Computed values

r²SCAN gives Ca₂PbSnSi₂O₁₀ (P1̄) a volume of 13 Å³ per atom.
r²SCAN+rVV10 predicts that ZnBe₄Se₄S (P2₁) has a volume of 17 Å³ per atom.
r²SCAN predicts that ScHf₃C₃N (Pm3̄m) has a volume of 12 Å³ per atom.
r²SCAN gives rock-salt NbC (Fm-3m) a volume of 11 Å³ per atom. Experimentally, NbC (Fm-3m) has a volume of 11.16 Å³/atom (diffraction).
r²SCAN+rVV10 gives TlGeAsO6 (P321) a volume of 11 Å³ per atom.
r²SCAN predicts that Pd₁₆SiBi₇ (I4/mmm) has a volume of 18 Å³ per atom.
r²SCAN+rVV10 predicts that Ta₁₄W₁₄O₇₆Te (R3) has a volume of 16 Å³ per atom.
r²SCAN gives LiCr4N5 (C2/m) a volume of 9 Å³ per atom.
HSE06 predicts that Ca₂LaGa₃ZrSi₂O₁₄ (C2) has a volume of 13 Å³ per atom.
HSEsol predicts that Ti₂SnO₆ (P3̄1m) has a volume of 10 Å³ per atom.
r²SCAN predicts that Ta₃Nb₇Pd₁₆ (Pmmm) has a volume of 16 Å³ per atom.
HSE06 predicts that Ag₂Au₄Ga₃Al₃O₁₂ (C2/m) (ISPIN = 1) has a volume of 12 Å³ per atom.